crystal, space group, case, functional, remark, result, experiment
Fr2MoAgI6, Fm-3m, -, r2SCAN, -, wavenumber of the lowest-lying optical phonon at the Brillouin zone centre (negative if imaginary) 15.06 1/cm, -
orthorhombic Mo4WTa, Cmmm, "-3% biaxial strain in the (010) plane, other dimensions held", PBEsol, -, wavenumber of the lowest-lying optical phonon at the Brillouin zone centre (negative if imaginary) 153.8 1/cm, -
La3YO, Pm-3m, at 1.5 GPa, AM05, -, wavenumber of the lowest-lying optical phonon at the Brillouin zone centre (negative if imaginary) 92.00 1/cm, -
monoclinic Mo2V, C2/m, -, r2SCAN, -, wavenumber of the lowest-lying optical phonon at the Brillouin zone centre (negative if imaginary) 187.2 1/cm, -
3R-silver indium oxide, -, -2.4% uniaxial strain along [1-100], HSEsol, -, wavenumber of the lowest-lying optical phonon at the Brillouin zone centre (negative if imaginary) 82.98 1/cm, -
stannite-type InMn2CuSe4, -, -0.75% biaxial strain in the (001) plane, HSE06, -, wavenumber of the lowest-lying optical phonon at the Brillouin zone centre (negative if imaginary) 59.16 1/cm, -
tetragonal Pd2NiTi, P4/mmm, at 6 GPa, PBEsol, -, wavenumber of the lowest-lying optical phonon at the Brillouin zone centre (negative if imaginary) 142.8 1/cm, -
monoclinic ordered Mg0.25Hg0.25Zn0.25Cd0.25Te, Cm, -2% biaxial strain in the (010) plane, HSE06, -, wavenumber of the lowest-lying optical phonon at the Brillouin zone centre (negative if imaginary) 26.44 1/cm, -
orthorhombic FeSr2O3, Immm, -, r2SCAN, doubtful, wavenumber of the lowest-lying optical phonon at the Brillouin zone centre (negative if imaginary) 111.9 1/cm, -
corundum-type gallium sesquioxide, -, -3.6% biaxial strain in the (10-10) plane, r2SCAN, -, "wavenumber of the lowest-lying optical phonon at the Brillouin zone centre (negative if imaginary) 163.6 1/cm; average ε∞ 3.936; n_avg (long-wavelength limit, mean over directions) 1.984", "Ga2O3 (R-3c): refractive index = 2.01 (film, 269 nm, at 633 nm, spectroscopic ellipsometry); unstrained Ga2O3 (α, corundum, R-3c): electronic permittivity = 3.69"
Ba2ZnGe, Fm-3m, -, PBEsol, -, wavenumber of the lowest-lying optical phonon at the Brillouin zone centre (negative if imaginary) 70.65 1/cm, -
Mg2Pb3S3Se2, R-3m, -, PBEsol, -, wavenumber of the lowest-lying optical phonon at the Brillouin zone centre (negative if imaginary) 36.70 1/cm, -
Ba3CuN2O, P4/mmm, -, r2SCAN, -, wavenumber of the lowest-lying optical phonon at the Brillouin zone centre (negative if imaginary) 62.55 1/cm, -
tetragonal BeSe (beryllium selenide), P42/mnm, -2% uniaxial strain along [001], PBEsol, -, "wavenumber of the lowest-lying optical phonon at the Brillouin zone centre (negative if imaginary) 37.67 1/cm; average κL at 300 K 40.16 W/(m K); lattice thermal conductivity perpendicular to the c axis at 300 K 32.84 W/(m K); c-axis κ_lat at 300 K 54.81 W/(m K); isotopically pure lattice thermal conductivity κ_pure at 300 K, averaged over x, y and z 52.15 W/(m K)", -
VW2, C2/m, -, PET-OMat-S (machine-learned potential), -, wavenumber of the lowest-lying optical phonon at the Brillouin zone centre (negative if imaginary) 145.6 1/cm, -
SrPdAuSi2, I-4m2, -, r2SCAN, -, wavenumber of the lowest-lying optical phonon at the Brillouin zone centre (negative if imaginary) 66.71 1/cm, -
orthorhombic LaGe5, Immm, +1.5% biaxial strain in the (100) plane, r2SCAN, -, wavenumber of the lowest-lying optical phonon at the Brillouin zone centre (negative if imaginary) 71.17 1/cm, -
monoclinic Ga3BNP3, Cm, -, r2SCAN, -, wavenumber of the lowest-lying optical phonon at the Brillouin zone centre (negative if imaginary) 89.84 1/cm, -
BiSeO, I4/mmm, -1% uniaxial strain along [001], PBEsol, -, wavenumber of the lowest-lying optical phonon at the Brillouin zone centre (negative if imaginary) 52.79 1/cm, -
orthorhombic ordered PtSe0.5S0.5, Fmmm, -0.75% uniaxial strain along [100], PBEsol, -, wavenumber of the lowest-lying optical phonon at the Brillouin zone centre (negative if imaginary) 66.12 1/cm, -
hexagonal NiPdP, P-62m, -, MACE-MPA-0 (machine-learned potential), -, wavenumber of the lowest-lying optical phonon at the Brillouin zone centre (negative if imaginary) 82.19 1/cm, -
monoclinic PbSnGe3Si3, Pm, -, SevenNet-0 (machine-learned potential), -, wavenumber of the lowest-lying optical phonon at the Brillouin zone centre (negative if imaginary) 39.04 1/cm, -
Y2ZnIn, Fm-3m, +1% biaxial strain in the (110) plane, r2SCAN, -, wavenumber of the lowest-lying optical phonon at the Brillouin zone centre (negative if imaginary) 103.2 1/cm, -
Rb2PbCd2Se4, C2/m, -, HSE06, -, wavenumber of the lowest-lying optical phonon at the Brillouin zone centre (negative if imaginary) 31.34 1/cm, -